First-principles data

compound  symmetry  measured  method  atomic volume [Å3/atom]
Cs2OsO4  I-42m  -  r2SCAN  28.7
Pt$_{2}$Pd$_{7}$  P$\bar{3}$1m, trigonal  -  r2SCAN+D3(BJ)  14.7
ramsdellite titanium(IV) oxide  -  volume 11.43 Å³/atom (diffraction)  r2SCAN  11.4
SrAuIn  Pnma, orthorhombic  -  r2SCAN  26.3